DFT results

compound & space group & case & theory & remark & result & experiment \\
\hline
PbSnO$_3$ & C2/m, No. 12 & (1 0 0) surface, 12.5 Å film & DFT (PBEsol) & - & electron affinity 4.4 eV & - \\
Mg$_2$Ga$_2$Al$_3$ & C2/m, No. 12 & (1 0 0) surface, 9.5 Å film & DFT (PBEsol) & - & work function 4.0 eV & - \\
Y$_3$Fe$_4$Si$_4$ & I-43m, No. 217 & - & r2SCAN meta-GGA & - & lattice constant a 7.076 Å & - \\
Sc$_3$Pd$_2$In$_4$ & P-6, No. 174 & point defect Sc$_{Pd}^{0}$ (next to 3 In and 6 Sc), 27-atom cell & r2SCAN meta-GGA & - & mean outward shift of the defect site's first shell of neighbours 0.121 Å; largest shift of a host atom 0.315 Å & - \\
BaY$_3$Ru & Pmma, No. 51 & - & HSE06 hybrid DFT & doubtful: it includes the strain energy of another functional's geometry & formation energy -0.3 eV/atom & - \\
D03 Fe3Ga & Fm-3m & - & DFT-LDA & doubtful: the average over energy may be far from the value at the Fermi level itself, and can even change the other way & density of states within about 0.4 eV of the Fermi level 0.928 states/eV per atom; spin polarisation near the Fermi level -38.14 % & - \\
VSnS$_4$ & Pmn2$_1$, No. 31 & free-standing 2D crystal, 1 layer & HSE06+D3(BJ) & doubtful: it includes the strain energy of another functional's geometry & formation energy -0.7 eV/atom & - \\
Y4RuCu3 & P4/mmm & (110) surface, 12.0 Å film & BEEF-vdW & - & work function 3.5 eV & - \\
Fe$_9$Pt$_2$Ni & P4/mmm, No. 123 & - & r2SCAN meta-GGA & - & density of states within about 0.4 eV of the Fermi level 0.780 states/eV per atom; spin polarisation near the Fermi level -67.67 %; largest spin moment on one atom 2.993 μB & - \\
Ge3SSeTe & P1 & neutral Te-on-Se antisite defect (3-fold site), 36-atom cell, chemical potentials of the pure elements & PET-OMAD-S (machine-learned potential) & - & formation energy 0.3 eV & - \\
L12 Ni3Fe & Pm-3m & - & PBEsol+SOC & - & density of states within about 0.4 eV of the Fermi level 0.892 states/eV per atom; largest spin moment on one atom 2.833 μB; largest orbital moment on one atom, in size 0.055 μB & ordered moment = 2.75 μB (for Fe, neutron diffraction) \\
Zr$_2$O & P312, No. 149 & point defect Vac$_{O}^{0}$ (site 3 of 5), 36-atom cell & vdW-DF3-opt1 & - & density of states within about 0.4 eV of the Fermi level 0.523 states/eV per atom & - \\
InSb$_3$Se$_6$ & P2$_1$/m, No. 11 & (0 1 0) surface, 4.1 Å film & N12 & - & electron affinity 3.6 eV & - \\
Ba$_3$W$_2$O$_9$ & R-3c, No. 167 & point defect Al$_{W}$, 1 in 4 & DFT (PBEsol) & - & theoretical widest gap near the Fermi level 2.721 eV; theoretical gap between filled and empty levels 0.435 eV & - \\
Zr$_2$Fe$_3$Ge & P6$_3$/mmc, No. 194 & - & r2SCAN meta-GGA & - & lattice constant a 5.016 Å; lattice constant c 8.315 Å & a = 5.02, c = 8.169 Å (MgZn2 type) \\
NiV$_2$F$_{12}$ & P-1, No. 2 & free-standing 2D crystal, 2 layers & rVV10 & - & net magnetic moment 0.1 μB/atom & - \\